DFT results

When Y3Mg2Os in P4/mmm is calculated with r²SCAN, the net magnetic moment μ is 0.00 μ_B/atom. When Sc4Te5Se in C2/m is calculated with r²SCAN, the density is 5.12 g/cm^3, the E_compound − E_competing phases is 92 meV atom⁻¹, the cohesive energy (E_coh) is 4.44 eV/atom and the DOS(EF) is 0.16 per eV per atom. When AgCd2AlS4 in Pmn21 is calculated with r2SCAN+rVV10, the incompressibility is 67 GPa. We ran r2SCAN+rVV10 with the gap of HSE06, with independent particles on ScSbS3 in P21/m and found that its thin-film extinction coefficient (k) at λ = 193 nm is 2.60 and its film refractive index at 193 nm is 1.78. We ran r²SCAN on GaCrTeO6 in P42nm and found that its enthalpy of formation is -1.79 eV/atom. We ran r²SCAN on Y8ThN6 in R-3 and found that its enthalpy of formation is -1.49 eV/atom. When Ni4B2S6O25 in P-3 is calculated with r2SCAN+U (remark: without scattering by spins), the κph,a (300 K, r2SCAN+U BTE) is 4.19 W m-1 K-1, the lattice thermal conductivity along the b axis at 300 K (BTE, r2SCAN+U) is 4.19 W m-1 K-1, the lattice thermal conductivity along the c axis at 300 K (BTE, r2SCAN+U) is 4.20 W m-1 K-1, the largest principal value of the r2SCAN+U BTE lattice thermal conductivity tensor at 300 K is 4.20 W m-1 K-1 and the average κL at 300 K without isotope scattering (r2SCAN+U, phonon BTE) is 4.21 W m-1 K-1. When the (310) surface of Y3SnC in Pm-3m is calculated with r²SCAN, the electron work function is 2.91 eV. We ran r2SCAN+rVV10, from the Fermi surface on AuTe2I in Pmma and found that its average plasma frequency is 0.96 eV. When Zr3C2 in R-3m is calculated with r2SCAN+rVV10, the net magnetic moment μ is 0.00 μ_B/atom. We ran r²SCAN on VPd2Cu in I4/mmm and found that its enthalpy of formation is -0.24 eV/atom. When Cu3VTe3Se in R3m is calculated with HSE, the calculated energy band gap is 1.20 eV. We ran r2SCANh on BaSr2O3 in P-3m1 and found that its enthalpy of formation is -2.88 eV/atom. When BaAu2Bi2 in P21/m is calculated with r²SCAN, the shear modulus is 18 GPa and the elastic modulus is 48 GPa. When LiMgIrIn in F-43m is calculated with r²SCAN, the density is 8.59 g/cm^3, the E_compound − E_competing phases is -61 meV atom⁻¹ and the DOS(EF) is 0.35 per eV per atom. We ran r²SCAN on CuBe2GaTe4 in I-42m and found that its BTE-calculated LTC along the a axis at 300 K using r2SCAN is 20.80 W m-1 K-1, its b-axis lattice thermal conductivity at 300 K from the Boltzmann transport equation with r2SCAN is 20.80 W m-1 K-1, its κph ∥ c (300 K, BTE, r2SCAN) is 17.51 W m-1 K-1, its phonon mean-free-path at a normalised accumulated thermal conductivity of 0.5 at 300 K (Peierls–Boltzmann equation, r²SCAN) is 154.9 nm, its Tr(κL)/3 of the isotopically pure material at 300 K (BTE, r2SCAN functional) is 20.87 W m-1 K-1 and its four-phonon contribution to the total scattering rate of heat-carrying phonons at 300 K (BTE, r2SCAN) is 10.7 %. When beta-lanthanum metal is calculated with r²SCAN, the enthalpy of formation is 0.01 eV/atom. We ran r²SCAN on the Zr3N (30-31) surface in P6322 and found that its electron work function is 3.04 eV. We ran HSE06, on the structure from r2SCAN+U, of the electrons alone, at long wavelengths on Mg2MnWO6 in R3 and found that its birefringence Δn is 0.012 and its index of refraction is 2.062. When AgZnInSe3 in C2221 is calculated with r2SCAN+rVV10, the cell volume per atom is 25.8 Å³ per atom. We ran r2SCAN+rVV10 on Ni6SbTe2 in I4mm and found that its net magnetic moment μ is 0.00 μ_B/atom. When Sc6TeO12 in R-3 (temperature: 300, mass of: Te, mass: 183.8) is calculated with Boltzmann equation in r2SCAN, with Te's mass set to 183.8, the r2SCAN Boltzmann-transport lattice thermal conductivity κ_lat at 300 K, averaged over x, y and z, with the mass of one element artificially changed is 7.58 W m-1 K-1, the largest principal value of the r2SCAN BTE lattice thermal conductivity tensor at 300 K with the mass of one element artificially altered is 8.80 W m-1 K-1, the lattice thermal conductivity along the least conductive direction at 300 K (BTE, r2SCAN, one element's atomic mass modified) is 6.97 W m-1 K-1, the κ_lat anisotropy ratio (max/min) at 300 K from the r2SCAN phonon BTE with mass substitution on a single element is 1.26, the direction-averaged κL at 300 K without isotope scattering (r2SCAN phonon BTE, modified atomic mass for one element) is 7.61 W m-1 K-1 and the mean relative phonon linewidth at 300 K (BTE, r2SCAN, one element's mass changed) is 1.90 %. As measured, Cu2SiS3 (Cc) has a band gap of 2.56 eV (powder). When Cu2SiS3 in Cmc21 is calculated with HSE, the calculated min. direct gap is 2.65 eV. When InP (F-43m) is measured, the volume is 25.03 Å³/atom (diffraction). We ran r²SCAN on indium monophosphide and found that its cell volume per atom is 25.8 Å³ per atom.